## Al2In2PSb3 [R3m, No. 160]
HSE06 hybrid DFT results
c33: 111.2 GPa
c44: 25.32 GPa
Poisson's ratio νH in the Hill approximation: 0.277
HV (empirical estimate): 4.265 GPa
longitudinal sound velocity vl (polycrystalline): 4.386 km s⁻¹
transverse acoustic velocity vT in polycrystalline form: 2.437 km s⁻¹

## tetragonal molybdenum dioxide
r2SCAN meta-GGA results
volume per atom: 11.4 Å³/atom
experiment: volume 11.02 Å³/atom (diffraction)